Task: estimate the DFT (PBEsol) result for NbVRu4Zn2 [P4/mmm] (2/2 superlattice).
Answer: formation energy per atom -0.21 eV atom⁻¹

Task: estimate the r2SCAN meta-GGA result for NiAgIn4 [P4/nbm] (1/1 superlattice).
Answer: calculated Eg 0.00 eV

Task: estimate the r2SCAN+SOC result for Mg2TaPd3 [P4/mmm] (remark: doubtful: it includes the strain energy of another functional's geometry).
Answer: formation energy per atom -0.54 eV atom⁻¹

Task: estimate the HSE06 hybrid DFT result for Sn2MoWO8 [Imm2] (1/1 superlattice).
Answer: largest atomic spin magnetic moment 2.447 μB

Q: What does DFT (PBEsol) give for LaRuIrAsSi [P4mm] (1/1 superlattice)?
A: The formation energy per atom is -0.89 eV atom⁻¹.

Task: estimate the MACE-MPA-0 (machine-learned potential) result for Ti2Ta2Ru2Co3Ni3 [R3m] (2/2 superlattice).
Answer: formation energy per atom -0.27 eV atom⁻¹

Q: What does DFT (PBEsol) give for epsilon-Ag3Sn [Pmmn]?
A: The formation energy per atom is -0.05 eV atom⁻¹.
In the lab, Ag3Sn (Pmmn) shows a formation enthalpy of -16.8 kJ/mol (298 K).

Task: estimate the HISS result for CuPtAl3 [P2/c] (2/2 superlattice) (remark: doubtful: the k-mesh, or the interpolation on it, may be too coarse).
Answer: electronic DOS in a window of about ±0.4 eV centered on the Fermi energy 0.128 states/eV per atom

Task: estimate the PET-OMat-S (machine-learned potential) result for CoNi3Se2S2 [P-42m] (2/2 superlattice).
Answer: isotropic shear modulus μ (Hill approximation) 14.07 GPa, Young's modulus (Voigt–Reuss–Hill average) 37.58 GPa, VRH Poisson's ratio 0.336, longitudinal wave speed cL in a polycrystal 3.273 km s⁻¹, polycrystalline shear wave velocity 1.628 km s⁻¹ and elastic Debye temperature θD 208.0 K

Q: What does MACE-MPA-0 (machine-learned potential) give for AuAl [P2_1/m] (remark: doubtful)?
A: The atomic volume is 17.5 A^3/atom.

Q: What does r2SCAN meta-GGA give for delafossite CuGaO2 [R-3m]?
A: The average electron effective mass is 0.49 m₀.

Task: estimate the r2SCAN meta-GGA result for Ir4GaSn2Pb [P-6m2] (1 + 1 superlattice).
Answer: theoretical density 13.90 g/cm3, average nearest-neighbour interatomic distance 2.663 Å, a-axis lattice constant 3.951 Å, c-axis lattice parameter 11.33 Å, mean interatomic distance between lead and its 6 nearest neighbouring atoms 2.737 Å and mean interatomic distance between gallium and its 6 nearest neighbouring atoms 2.622 Å

Q: What does PET-OMat-S (machine-learned potential) give for PdPtNi6 [P-3m1] (2/2 superlattice)?
A: The formation energy per atom is 0.00 eV atom⁻¹.

Task: estimate the HSE06 hybrid DFT result for MgZnO2 [P4/mmm] (1/1 superlattice).
Answer: calculated Eg 3.42 eV
Experimentally, Mg0.5Zn0.5O (alloy) has a band gap of 4.5 eV (film, metastable solid solution).

Q: What does r2SCAN+SOC give for DyCo2BC [I4mm]?
A: The calculated Eg is 0.00 eV.

Task: estimate the PET-OMAD-S (machine-learned potential) result for MoSi [Pnma].
Answer: formation energy per atom -0.32 eV atom⁻¹

Q: What does HSE06 hybrid DFT give for CaLaTeSe [P4/mmm] (3/3 superlattice)?
A: The formation energy per atom is -1.94 eV atom⁻¹.

Q: What does r2SCAN+D3(BJ) give for Ga4TeSeS2 [P3m1] (3/3 superlattice)?
A: The atomic volume is 24.4 A^3/atom.

Task: estimate the r2SCAN meta-GGA result for Zn2CrWN4 [P3m1] (1/1 superlattice).
Answer: electronic DOS in a window of about ±0.4 eV centered on the Fermi energy 0.118 states/eV per atom

Task: estimate the DFT (PBEsol) result for Pt3Rh3Mg4In2 [P4/mmm] (1 + 1 superlattice).
Answer: incompressibility 142 GPa

Task: estimate the PET-OMat-S (machine-learned potential) result for MoCoRhGa [P4/mmm] (2/2 superlattice).
Answer: atomic volume 13.6 A^3/atom

Q: What does PET-OMat-S (machine-learned potential) give for LiCuAl2Se2S2 [C2] (1/1 superlattice)?
A: The elastic Debye temperature θD is 333.2 K.

Q: What does r2SCAN meta-GGA give for Sc4Au2TlCd [P4/mmm] (2/2 superlattice)?
A: The calculated Eg is 0.00 eV.

Q: What does r2SCAN+rVV10 give for a nanosheet of Mn2Ga2Se5 (parallel bilayer, Se-on-Ga stacking)?
A: The vacuum work function is 4.07 eV.

Q: What does r2SCAN meta-GGA give for BaPdAgBiSb [Pma2] (2/2 superlattice)?
A: The electronic DOS in a window of about ±0.4 eV centered on the Fermi energy is 0.394 states/eV per atom.

Q: What does r2SCAN meta-GGA give for V2FeRu [Pmma] (2 + 2 superlattice) (remark: doubtful: it includes the strain energy of another functional's geometry)?
A: The formation energy per atom is -0.17 eV atom⁻¹.

Q: What does DFT (PBEsol) give for V4Cr [R-3m]?
A: The atomic volume is 12.5 A^3/atom.

Q: What does TASK give for Ta2Nb2FePt [Cmmm] (2/2 superlattice)?
A: The electronic DOS in a window of about ±0.4 eV centered on the Fermi energy is 0.900 states/eV per atom.

Q: What does HSE06+D3 give for orthorhombic SiS2 [Ibam]?
A: The atomic volume is 26.1 A^3/atom.
Measurements on it find a volume of 24.65 Å³/atom (diffraction).

Q: What does r2SCAN meta-GGA give for a nanosheet of HfBiTe?
A: The vacuum work function is 4.68 eV.

Q: What does LMBJ give for perovskite-type rubidium niobate [Amm2]?
A: The average electron effective mass is 0.81 m₀.

Task: estimate the DFT (PBEsol) result for MgCdAt4 [I-4] (1/1 superlattice).
Answer: formation energy per atom -0.76 eV atom⁻¹